| Crystal | Space group | Case | Functional | Volume [Å³/atom] | observed |
|---|---|---|---|---|---|
| aluminum orthoniobate | P-4m2, #115 | at p = 12 GPa | PET-OMat-S (machine-learned potential) | 10 | - |
| BaZn | Pm-3m | - | PET-MAD-S 1.6 (machine-learned potential) | 34 | - |
| LiTl₂FeF₆ | Fm-3m, #225 | - | PBE+U | 15 | - |
| MnFe7 | Cmmm | - | GGA-PBEsol | 11 | - |
| Cs₂Fe₃TiF₁₂ | C2/m, #12 | - | PBE+U | 17 | - |
| zirconium(IV) oxide | Pnma, #62 | - | rigid-ion Morse (force field) | 22 | ZrO2 (P21/c): volume 11.72 Å³/atom (diffraction) |
| Pb₃Zr₂SnO₉ | P4/mmm, #123 | at p = 4 GPa | r²SCAN | 14 | - |
| octalithium plumbate | R-3, #148 | ε_[0001] = -0.8%, uniaxial | WC | 9 | unstrained Li8PbO6 (R-3): volume 9.24 Å³/atom (diffraction) |